Simulation summary

formula, space group, experiment, method, volume [Å³ per atom]
Cs2PtC2, P-3m1, volume = 28.71 Å³/atom (diffraction), r2SCAN, 29.2